Simulation summary

YPtSb (space group F$\bar{4}$3m), +1% (001) biaxial strain; HSE06; computed E$_{g}$^dir: 0.859 eV [expt.: unstrained YPtSb (F-43m): band gap 0.16 eV (high-temperature resistivity)]
YPb$_{2}$TaO$_{6}$ (space group P4/mmm); WC; computed E$_{g}$^dir: 1.476 eV
ordered WS$_{1.5}$Se$_{0.5}$, two-dimensional crystal, biaxially strained in plane by +3%; TPSS; computed E$_{g}$^dir: 1.519 eV
BaSrTi$_{2}$O$_{6}$ (space group Pm), +1.6% (100) biaxial strain; TPSS; computed E$_{g}$^dir: 2.359 eV [expt.: BaSrTi2O6 (alloy, Pm-3m): smallest direct gap 3.96 eV (film, optical transmittance)]
ordered Sn$_{0.25}$Si$_{0.75}$ (space group R3m); HSE06; computed E$_{g}$^dir: 0.978 eV
Y2InGaO6 (space group R3), at 4 GPa; PBEsol; computed E$_{g}$^dir: 3.127 eV
ordered In$_{0.5}$Ga$_{0.5}$N (space group P3m1), +2.4% biaxial strain in (0001), no Poisson relaxation; GLLB-SC; computed E$_{g}$^dir: 0.804 eV [expt.: In0.5Ga0.5N (alloy, wurtzite, P63mc): band gap 1.75 eV (film, 295 K, optical absorption)]
2H beta-GaSe; GW (G₀W₀@PBE); computed E$_{g}$^dir: 1.744 eV [expt.: smallest direct gap 1.97 eV (powder, diffuse reflectance)]
CuP2BiSe6 (space group P-31c), +1.5% uniaxial strain along [11-20], other dimensions held; revPBE+D3; computed E$_{g}$^dir: 0.586 eV [expt.: unstrained CuP2BiSe6 (P-31c): band gap 1.2 eV (powder, 295 K, diffuse reflectance)]
In$_{2}$GaAlP$_{4}$ (space group P$\bar{4}$m2), +1% (001) biaxial strain; HSE06@PBE; computed E$_{g}$^dir: 2.005 eV
ordered Zr$_{0.25}$Ti$_{0.75}$O$_{2}$ (space group Cm), +0.8% (100) biaxial strain; HSEsol; computed E$_{g}$^dir: 4.474 eV
GeSi3O8 (space group C2/m), +3% biaxial strain in the (100) plane, other dimensions held; PBE0@PBE; computed E$_{g}$^dir: 5.369 eV